Simulation summary

Crystal	Space group	System	Functional	Result	observed
magnesium copper phosphide (MgCuP)	P63/mmc	-	r2SCAN+SOC	near-Fermi-level density of states (DOS, window half-width ≈ 0.4 eV) 0.088 states/eV per atom	-
intermetallic Ta7Mo	Cmmm	-	mBEEF	near-Fermi-level density of states (DOS, window half-width ≈ 0.4 eV) 1.191 states/eV per atom	-
4Hb-TaS2	P63/mmc	Na substituting for Ta (site 2 of 2), 1 in 12	r2SCAN+D3(BJ)	near-Fermi-level density of states (DOS, window half-width ≈ 0.4 eV) 0.466 states/eV per atom	-
manganese gallium germanide (MnGaGe)	P4/nmm	Na substitutional on Ge, sublattice concentration 1/8	r2SCAN meta-GGA	near-Fermi-level density of states (DOS, window half-width ≈ 0.4 eV) 0.466 states/eV per atom; spin polarisation near the Fermi level -24.81 %; total spin magnetic moment of the cell 25.73 μB; highest spin moment of any atom 3.493 μB	-
WP2	Cmc21	Al substituting for W, 1 in 12	r2SCAN+SOC	near-Fermi-level density of states (DOS, window half-width ≈ 0.4 eV) 0.204 states/eV per atom	-
intermetallic YCu2Zn3	P6/mmm	Ti substitutional on Y, sublattice concentration 1/6	optB88-vdW	near-Fermi-level density of states (DOS, window half-width ≈ 0.4 eV) 0.468 states/eV per atom	-
intermetallic ScTaFe4	F-43m	-	MS-B86bl	near-Fermi-level density of states (DOS, window half-width ≈ 0.4 eV) 0.664 states/eV per atom; spin polarisation near the Fermi level -1.81 %; highest spin moment of any atom 2.078 μB	ScTaFe4 (alloy, P63/mmc): ordered moment 0.32 μB (for Fe, 1.5 K, neutron powder diffraction)
intermetallic Zr9Mo3PdRh5	P-31m	two dopants in close proximity	DFT (PBEsol)	near-Fermi-level density of states (DOS, window half-width ≈ 0.4 eV) 0.625 states/eV per atom; E_int of the pair (< 0 for attraction) 0.000 eV	-